When Eu2Y (I4/mmm, no. 139) is calculated with r2SCAN+rVV10, the energy of formation is 0.05 eV/atom.
When DyInO3 (P63cm) is calculated with r²SCAN, the energy of formation is -2.88 eV/atom.
We ran r²SCAN on TlCaBr3 (Pnma, no. 62) and found that its energy of formation is -1.80 eV/atom.
When ScInSe3 (Cmc21, no. 36) is calculated with HSE06+D3, the energy of formation is -1.25 eV/atom.
When calcite-type AlBO3 (R-3c, no. 167) is calculated with HSE, the energy of formation is -2.83 eV/atom.
We ran r²SCAN on Cs8Hg7MnH8F48 (Cm) and found that its energy of formation is -1.82 eV/atom.
We ran r2SCAN+rVV10 on Ac2InTe (R-3m, no. 166) and found that its energy of formation is -1.11 eV/atom.
When ZrCu6Si2 (P4/mmm, no. 123) is calculated with r2SCAN+rVV10, the energy of formation is -0.26 eV/atom.
When LaGd15Bi16O48 (R3, no. 146) is calculated with r²SCAN, the energy of formation is -2.45 eV/atom.
We ran r²SCAN on Na3BiZn2O6 (C2/m) and found that its energy of formation is -1.56 eV/atom.
We ran r²SCAN on Th2Au2Sn (P4/mbm, no. 127) and found that its energy of formation is -0.74 eV/atom.
We ran r²SCAN on BaSrRuO4 (I4mm, no. 107) and found that its energy of formation is -2.31 eV/atom.
When BaNd2CoO5 (Immm, no. 71) is calculated with r2SCAN+U, the energy of formation is -3.02 eV/atom.
When Ca3Y4S8 (C2/m, no. 12) is calculated with r²SCAN, the energy of formation is -2.39 eV/atom.
When BaV2O6 (C222, no. 21) is calculated with r2SCAN+rVV10, the energy of formation is -2.87 eV/atom. Experiment gives it a formation enthalpy of -2280 kJ/mol (298 K, thermochemical tables).
When Ca2WO5 (P21/c, no. 14) is calculated with r²SCAN, the energy of formation is -2.95 eV/atom.
When Cu6InGe (Pmm2) is calculated with r²SCAN, the energy of formation is 0.01 eV/atom.
We ran r2SCAN+rVV10 on AgHg2InSe4 (I-42m, no. 121) and found that its energy of formation is -0.36 eV/atom.
We ran r²SCAN on La2ZrN3 (Immm) and found that its energy of formation is -1.61 eV/atom.
When Ba3SbBO3 (P63/mmc, no. 194) is calculated with r2SCAN+rVV10, the energy of formation is -2.57 eV/atom.
When Cs2SnO12H6 (P-3) is calculated with r2SCAN+rVV10, the energy of formation is -0.85 eV/atom.
When Rb5YO4 (Pbca, no. 61) is calculated with r²SCAN, the energy of formation is -1.80 eV/atom.
When Sr7CaMn4Ge8O4S24 (Cm, no. 8) is calculated with r²SCAN, the energy of formation is -1.46 eV/atom.
We ran GGA-PBEsol on Rh2BiSb (P-6m2) and found that its energy of formation is -0.32 eV/atom.
We ran HSE on corundum-type In2O3 and found that its energy of formation is -1.61 eV/atom. Measurements on In2O3 (R-3c) find a formation enthalpy of -925.92 kJ/mol (α, 298 K).
We ran r²SCAN on CaLa2Sb2 (P4/mbm) and found that its energy of formation is -1.27 eV/atom.
We ran r2SCAN+rVV10 on BaGaBi2 (C2/c, no. 15) and found that its energy of formation is -0.59 eV/atom.
When thiospinel CuTi2S4 is calculated with GGA-PBEsol, the energy of formation is -1.23 eV/atom.
When Zr2Co (I4/mcm, no. 140) is calculated with r²SCAN, the energy of formation is -0.17 eV/atom. Measurements on it find a formation enthalpy of -0.274 eV per atom (by direct synthesis calorimetry).
We ran r2SCAN+U+rVV10 on CdMoTeO6 (P-421m) and found that its energy of formation is -1.60 eV/atom.
We ran r²SCAN on Mn2Co (I4/mmm) and found that its energy of formation is -0.23 eV/atom.
When Tl2HgSiSe4 (I-42m, no. 121) is calculated with r2SCAN+rVV10, the energy of formation is -0.47 eV/atom.